Computed values

- Ba2SSe (space group P4/mmm): revTPSS volume per atom 34.8 A^3/atom
- 1T-S2Sn, biaxial ε_∥ = +1.6%, (0001) plane: PBE+D3(BJ) volume per atom 22.9 A^3/atom
- C (space group R-3m): DFT-LDA volume per atom 8.8 A^3/atom [expt.: C (Fd-3m): volume 5.67 Å³/atom (323 K, diffraction)]
- B1 SSc: DFT-LDA volume per atom 16.6 A^3/atom [expt.: volume 17.23 Å³/atom (diffraction)]
- GeSi2Sn (space group Fmm2): PET-OMat-S (machine-learned potential) volume per atom 26.1 A^3/atom
- stishovite (SiO2) (space group P42/mnm): RPBE+D3 volume per atom 8.0 A^3/atom [expt.: volume 7.76 Å³/atom (diffraction)]
- cubic BaF2 (space group Fm-3m): DFT-LDA volume per atom 18.5 A^3/atom [expt.: volume 19.86 Å³/atom (diffraction)]
- Rb2PdC2 (space group P-3m1): DFT (PBE) volume per atom 27.2 A^3/atom [expt.: volume 26.30 Å³/atom (diffraction)]
- CrB-type ScSi: PET-OMAD-S (machine-learned potential) volume per atom 17.6 A^3/atom
- B11 CuTi: DFT (PBE) volume per atom 14.5 A^3/atom [expt.: volume 14.22 Å³/atom (diffraction)]
- Rb2PbCl6 (space group Fm-3m): PET-OMAD-S (machine-learned potential) volume per atom 29.5 A^3/atom [expt.: volume 29.43 Å³/atom (diffraction)]
- Ag3Pd (space group Pm-3m): DFT (PBEsol) volume per atom 16.0 A^3/atom